{"compound": "TiNbAl6", "space_group": "Cmmm", "system": "-1.5% uniaxial strain along [100]", "method": "DFT-PBE", "frequency of the lowest Γ-point optical mode (negative values denote imaginary frequencies) [cm⁻¹]": 155.9}
{"compound": "NbP", "space_group": "I41md", "method": "DFT-PBEsol", "average volume per atom [Å³/atom]": 15.5}
{"compound": "ordered In0.75Ga0.25Te0.25Se0.75", "space_group": "No. 156", "system": "-1.2% biaxial strain parallel to (0001)", "method": "PBE+D3(BJ)", "strain along the (0001) plane normal [%]": 0.853}
{"compound": "barium boride (BaB6)", "space_group": "No. 221", "system": "-1.5% biaxial strain parallel to (111)", "method": "PET-OMat-S (machine-learned potential)", "remark": "without LO-TO splitting", "maximum zone-center phonon frequency (no LO-TO splitting) [cm⁻¹]": 1115}
{"compound": "rocksalt lithium chloride", "space_group": "No. 225", "system": "+4.5% biaxial strain parallel to (110)", "method": "DFT (LDA)", "electron effective mass [m_e]": 0.46}
{"compound": "Li8SnO6", "space_group": "P63cm", "method": "MACE-MPA-0 (machine-learned potential)", "remark": "without LO-TO splitting", "maximum zone-center phonon frequency (no LO-TO splitting) [cm⁻¹]": 635}
{"compound": "ZrTaGe2", "space_group": "No. 71", "method": "DFT-PBE", "density of states N(E) averaged over approximately E_F ± 0.2 eV [states/eV per atom]": 0.457, "Fermi-surface average of v_F [10⁵ m/s]": 5.923}
{"compound": "Cr2Zn9Si3", "space_group": "P-3m1", "method": "DFT-PBE", "average volume per atom [Å³/atom]": 14.9}
{"compound": "Bi2Sb", "space_group": "No. 12", "system": "-1% uniaxial deformation along [001]", "method": "DFT-PBEsol", "average volume per atom [Å³/atom]": 32.9}
{"compound": "ordered LiTa0.5Nb0.5O3", "space_group": "No. 83", "system": "at 2 gigapascals", "method": "DFT-PBEsol", "average volume per atom [Å³/atom]": 11.1}
{"compound": "cubic barium bismuth oxide", "space_group": "No. 225", "method": "DFT-PBEsol", "density of states N(E) averaged over approximately E_F ± 0.2 eV [states/eV per atom]": 0.093, "total energy with respect to the C2/m structure [meV per atom]": 24.81}
{"compound": "HfZrSiGe", "space_group": "Pm", "method": "MACE-MPA-0 (machine-learned potential)", "average volume per atom [Å³/atom]": 17.9}
{"compound": "CaPbZrTiO6", "space_group": "Pm", "system": "+1% biaxial strain in the (010) plane", "method": "SCAN", "remark": "doubtful", "harmonic mean of the directional hole effective masses [m_e]": 2.048}
{"compound": "ordered Cd0.5Hg0.5S", "space_group": "No. 156", "system": "+1.6% biaxial strain parallel to (10-10)", "method": "DFT-PBEsol", "frequency of the lowest Γ-point optical mode (negative values denote imaginary frequencies) [cm⁻¹]": 33.28}
{"compound": "HfZrGe2O8", "space_group": "I-4m2", "method": "MACE-MPA-0 (machine-learned potential)", "c44 [GPa]": 76.92, "isotropic Poisson ratio (VRH)": 0.325, "longitudinal sound velocity v_l (polycrystalline) [km s⁻¹]": 6.889, "transverse elastic wave velocity in the polycrystal [km s⁻¹]": 3.506, "Debye temperature from elastic wave velocities [K]": 510.4}
{"compound": "ordered WNbSe3.5Te0.5", "space_group": "No. 6", "system": "+3% biaxial strain parallel to (001)", "method": "r²SCAN+D3(BJ)", "maximum first-shell W–neighbour separation r_max [Å]": 2.748, "strain along the (001) plane normal [%]": -1.111}
{"compound": "cinnabar HgTe", "space_group": "P3121", "system": "at 2 GPa", "observed": "HgTe (zincblende, F-43m) at ambient pressure: band gap = 0.0 eV (298 K, zero-gap, direct)", "method": "hybrid DFT (HSE06)", "computed E_g [eV]": 0.66}
{"compound": "ordered InP0.375As0.625", "space_group": "No. 6", "system": "+2% biaxial strain parallel to (001)", "method": "GFN1-xTB (tight binding)", "average volume per atom [Å³/atom]": 28.0}
{"compound": "MnNi", "space_group": "No. 38", "method": "vdW-DF-C09", "density of states N(E) averaged over approximately E_F ± 0.4 eV [states/eV per atom]": 1.299, "highest spin moment of any atom [μ_B]": 1.876}
{"compound": "ordered Sn0.3125Ge0.0625Si0.625", "space_group": "No. 3", "system": "+1% biaxial strain parallel to (100)", "method": "DFT (r2SCAN)", "unit cell dimension a [Å]": 5.734, "cell parameter along the b axis [Å]": 11.73, "cell parameter along the c axis [Å]": 5.872, "ρ [g/cm3]": 3.980, "average nearest-neighbor distance ⟨d_NN⟩ [Å]": 2.470, "shortest Sn nearest-neighbour distance [Å]": 2.575}
{"compound": "AuFeTe2", "space_group": "No. 8", "method": "DFT-PBEsol", "average volume per atom [Å³/atom]": 26.9}
{"compound": "ordered W0.25Mo0.75S2", "space_group": "No. 25", "system": "under +1.8% shear between [100] and [010]", "method": "GFN1-xTB (tight binding)", "remark": "doubtful: it relaxed to a cell whose proportions differ from the given one's by over 8%", "computed minimum direct band gap [eV]": 1.249}
{"compound": "ordered TiS1.5Se0.5", "system": "freestanding sheet, uniaxial strain of +1% parallel to the shortest primitive vector", "method": "DFT (LDA)", "computed E_g [eV]": 0.32}
{"compound": "hexagonal Mg2Ni", "system": "-0.5% biaxial strain parallel to (11-20)", "observed": "unstrained Mg2Ni (P6222): volume = 17.25 Å³/atom (diffraction)", "method": "DFT-PBEsol", "average volume per atom [Å³/atom]": 16.5}
{"compound": "Tl4Au6S5", "space_group": "No. 157", "method": "PET-OMat-S (machine-learned potential)", "isotropic shear modulus μ (Hill approximation) [GPa]": 1.86, "VRH-averaged elastic modulus E [GPa]": 5.21, "c11 [GPa]": 15.17, "c12 [GPa]": 9.17, "c13 [GPa]": 5.86, "c33 [GPa]": 9.38}
{"compound": "VIr2NiSi4", "space_group": "No. 123", "method": "PW91", "density of states N(E) averaged over approximately E_F ± 0.2 eV [states/eV per atom]": 0.414}
{"compound": "GeC3O8", "space_group": "No. 5", "method": "DFT (r2SCAN)", "computed minimum direct band gap [eV]": 4.958}
{"compound": "Mg4SnSeTe4", "space_group": "R3m", "method": "PET-OMAD-S (machine-learned potential)", "isotropic shear modulus μ (Hill approximation) [GPa]": 31.30, "VRH-averaged elastic modulus E [GPa]": 77.68, "c11 [GPa]": 90.43, "c12 [GPa]": 29.13, "c13 [GPa]": 31.72, "c33 [GPa]": 83.98}
{"compound": "ErZn5", "space_group": "No. 191", "system": "-1.5% uniaxial deformation along [0001]", "observed": "unstrained ErZn5 (P6/mmm): volume = 17.54 Å³/atom (diffraction)", "method": "DFT-PBE", "remark": "doubtful: the cells may be in different spin or electronic states, so their differences needn't come from the stated change", "average volume per atom [Å³/atom]": 17.3}
{"compound": "WTe2", "space_group": "Pmn21", "observed": "a = 3.496, b = 6.282, c = 14.073 Å (orthorhombic Td, earlier experimental lattice parameter, on the paper's own axes), density = 9.43 g/cm³ (orthorhombic, 298 K)", "method": "r²SCAN+D3(BJ)", "unit cell dimension a [Å]": 3.502, "cell parameter along the b axis [Å]": 6.272, "cell parameter along the c axis [Å]": 14.24, "ρ [g/cm3]": 9.323, "average nearest-neighbor distance ⟨d_NN⟩ [Å]": 2.743, "shortest W nearest-neighbour distance [Å]": 2.705}
{"compound": "KYS2", "space_group": "No. 166", "observed": "KYS2 (R-3m): band gap = 4.01 eV (doped, band edge in photoluminescence excitation)", "method": "GW (G0W0 from PBEsol)", "computed E_g [eV]": 3.82}
{"compound": "MgCu2-type BaPd2", "method": "r²SCAN+rVV10", "average volume per atom [Å³/atom]": 21.1}